[HSE06+D3] Fe2BP3O12 (space group P63/m): lattice constant a = 8.005 Å, lattice constant c = 7.392 Å [lab value: a = 8.035, c = 7.416 Å (hexagonal, single crystal)]
[OFR2] CrP4 (space group C2/c): lattice constant a = 5.181 Å, lattice constant b = 10.706 Å, lattice constant c = 5.706 Å, cell angle β = 110.52 degrees [lab value: a = 5.192, b = 10.761, c = 5.77 Å (powder X-ray diffraction, on the paper's own axes)]
[TASK] rock-salt RbCl, structure from r2SCAN with the rVV10 vdW correction: calculated least direct gap = 8.54 eV [lab value: band gap = 8.5 eV (rock salt, mostly low-temperature values)]
[BEEF-vdW] layered LiCoO2: volume = 8 Å³/atom [lab value: volume = 8.06 Å³/atom (diffraction)]
[PBE0] brucite Mg(OH)2 (space group P-3m1): volume = 8 Å³/atom [lab value: volume = 8.15 Å³/atom (diffraction)]
[vdW-DF-cx] CdO (space group Fm-3m): TO phonon at Γ = 260 cm⁻¹ [lab value: zone-centre TO phonon = 270 cm⁻¹ (cubic)]
[revTPSS] ilmenite FeTiO3: formation energy = -2.2 eV/atom [lab value: formation enthalpy = -1231.9 kJ/mol (ilmenite, 298 K, internally consistent dataset, optimised value)]
[revPBE+D3] Sc5Ga3 (space group P63/mcm): formation energy = -0.6 eV/atom [lab value: formation enthalpy = -475 kJ/mol (give or take 0.021, by high-temperature direct synthesis calorimetry)]
[revTPSS] KYbSiS4 (space group P21): formation energy = -1.4 eV/atom
[BEEF-vdW] B1 ThC: volume = 19 Å³/atom
[rev-vdW-DF2] pyrophanite (MnTiO3) (space group R-3) (remark: in its own antiferromagnetic order): magnetic moment = 0.0 μB/atom
[r²SCAN+D4] LiGaO2 (space group Pna21): static dielectric constant = 7 [lab value: static permittivity = 8.5 (for longitudinal-wave transducer element)]
[PBEsol] 1T-ZrS2 (space group P-3m1): lattice constant a = 3.628 Å, lattice constant c = 5.886 Å [lab value: a = 3.661, c = 5.825 Å (CdI2 type)]
[G0W0 and the Wannier-Mott model, for the lowest exciton, which may be dark or indirect] Pb3O4 (space group P42/mbc), on the r2SCAN structure (remark: with the binding by the Wannier–Mott model): calculated optical gap = 2.36 eV [lab value: band gap = 2.25 eV (red lead)]
[r²SCANh] tetragonal KN3 (remark: of the electrons alone, at long wavelengths): refractive index = 1.56, birefringence = 0.219 [lab value: size of the birefringence = 0.14 (at 589 nm, approximate value)]
[B3LYP] double perovskite Sr2YNbO6 (remark: of the electrons alone, at long wavelengths): refractive index = 2.00, birefringence = 0.00936
[MS2] TaFe2 (space group P63/mmc): spin moment of Ta = 0.25 μB, spin moment of Fe = 1.68 μB
[optB86b-vdW] Tl2Te (space group C2/c): volume = 33 Å³/atom [lab value: volume = 32.68 Å³/atom (293 K, diffraction)]
[OFR2] NbFeSb (space group F-43m): lattice constant a = 5.908 Å [lab value: a = 5.95 Å (half-Heusler, ceramic)]
[optB88-vdW] ZrCl4 (space group P2/c): calculated band gap = 3.5 eV
[vdW-DF3-opt2] Hf3Si2 (space group P4/mbm): lattice constant a = 7.005 Å, lattice constant c = 3.627 Å [lab value: a = 7, c = 3.671 Å (U3Si2 type)]
[LAK] Zn3P2S8 (space group P-4n2): volume = 22 Å³/atom [lab value: volume = 21.31 Å³/atom (diffraction)]
[r²SCANh] Mn15Si26 (space group I-42d): formation energy = 0.0 eV/atom
[PBE0] K2FeGe3Se8 (space group P21): magnetic moment = 0.0 μB/atom